Hf₃FeIr₂ [P4/mmm] ((001)-plane biaxial strain: -1.2%) was studied in DFT-PBEsol, where its volume equals 16 Å^3/atom. Ru7Co [Fm-3m] was studied in PET-OMat-S (machine-learned potential), where its volume equals 13 Å^3/atom. Within DFT (LDA), Zr₅Al₂Ge₃ [R3̄m] is found to have a volume of 20 Å^3/atom. Within DFT-PBEsol, MgLi2SiS4 [Aem2] is found to have a volume of 20 Å^3/atom. Within PET-OMat-S (machine-learned potential), Pb5STe4 [R-3m] (+2.25% biaxial strain in the (11-20) plane) is found to have a volume of 34 Å^3/atom. Within HSEsol+SOC, Ta₂W₃Nb₂ [R3̄m] is found to have a volume of 17 Å^3/atom. Within HSE06+D3(BJ), C8H8O2Te2 [P-1] is found to have a volume of 12 Å^3/atom. ScTa₃O₉ [Pnma] was studied in DFT-r2SCAN, where its volume equals 11 Å^3/atom. La₃TiAl₂O₉ [P3̄m1] (under 3 GPa pressure) was studied in DFT-r2SCAN, where its volume equals 11 Å^3/atom. La₂NiTiO₆ [R3̄] was studied in DFT-r2SCAN (remark: not the ground state), where its volume equals 12 Å^3/atom. MnFeCoNi [Pmmm] was studied in DFT-PBEsol, where its volume equals 11 Å^3/atom. perfluoronaphthalene (C₁₀F₈) (under 1.5 GPa pressure) was studied in PET-OMat-S+D3(BJ) (machine-learned potential), where its volume equals 12 Å^3/atom. When C10F8 (P21/c) at ambient pressure is measured, the volume is 11.76 Å³/atom (100 K, diffraction). PdAuCu3In [P3m1] was studied in HSEsol, where its volume equals 14 Å^3/atom. ZnTe [P63/mmc] (started as Cmcm) was studied in PET-MAD-S 1.6 (machine-learned potential), where its volume equals 29 Å^3/atom. Experiment gives ZnTe (F-43m) a volume of 28.22 Å³/atom (diffraction). Within HSE06+D3(BJ), NbTe2 [Fmm2] is found to have a volume of 24 Å^3/atom. Experimentally, NbTe2 (C2/m) has a volume of 26.20 Å³/atom (diffraction). Within DFT-r2SCAN, PtPdNi₂ [R3̄m] (without spin polarization) is found to have a volume of 13 Å^3/atom.